Calculated properties

* monoclinic WNb2 (C2/m, No. 12): DFT-r2SCAN volume 17 Å³ per atom
* rhombohedral CrY2N (R-3m, No. 166), +3% (0001) biaxial strain: rSCAN volume 21 Å³ per atom
* AuSb (P63/mmc): DFT (LDA) volume 23 Å³ per atom
* In4PAs2Sb (P-4m2): TPSS volume 30 Å³ per atom
* stannite-type InZn2CuS4: DFT-PBEsol volume 20 Å³ per atom
* tetragonal AuKS2 (P4/mbm, No. 127): DFT-HSE06 volume 25 Å³ per atom
* tetragonal Cd2AsI (I-42d, No. 122), under 2 GPa: DFT-HSE06 volume 32 Å³ per atom
* hexagonal Zr2Hf3Sc (P-62m, No. 189): r²SCAN+SOC volume 23 Å³ per atom
* AlInGa2S4Se2 (P1): MACE-MPA-0 (machine-learned potential) volume 25 Å³ per atom
* monoclinic In3Zn3AsP2Te3 (Cm, No. 8): MACE-MPA-0+D3(BJ) (machine-learned potential) volume 27 Å³ per atom
* orthorhombic trilead tetraoxide (Pb3O4) (Pbam, No. 55), uniaxially strained by +3% along [010]: DFT-r2SCAN volume 17 Å³ per atom [experiment: unstrained Pb3O4 (P42/mbc): volume 18.20 Å³/atom (293 K, diffraction)]
* orthorhombic Sn4Cu (Ccce, No. 68): DFT-PBEsol volume 23 Å³ per atom
* Sc3Y2GaN6 (P-6m2): DFT-r2SCAN volume 14 Å³ per atom
* CdZnO2 (P63/mmc): MACE-MPA-0 (machine-learned potential) volume 16 Å³ per atom
* Te2O3F2 (P-1), -1% biaxial strain in the (001) plane: r²SCAN+D3(BJ) volume 14 Å³ per atom
* I-copper tungsten sulfide: r²SCAN+rVV10 volume 21 Å³ per atom
* orthorhombic V2TiC2 (Immm, No. 71): DFT-PBEsol volume 11 Å³ per atom
* tetragonal ZnPdLa2As2O2 (P-4m2, No. 115): DFT-r2SCAN volume 19 Å³ per atom
* LiInSe2 (R-3m): MACE-MPA-0 (machine-learned potential) volume 22 Å³ per atom
* monoclinic ordered Ga0.5Al0.5Sb (P21/m, No. 11): DFT (LDA) volume 29 Å³ per atom
* Ca2Sn2SiP (P4mm): DFT-PBEsol volume 26 Å³ per atom
* CrFeIr2 (I-4m2): DFT (LDA) volume 12 Å³ per atom
* CdIn2GeSbAs3 (Cm): DFT-HSE06 volume 28 Å³ per atom
* orthorhombic Zn3Pd6Mo2Cr (Cmmm, No. 65): SevenNet-l3i5 (machine-learned potential) (remark: not the ground state; doubtful: it relaxed to a cell whose proportions differ from the given one's by over 8%) volume 15 Å³ per atom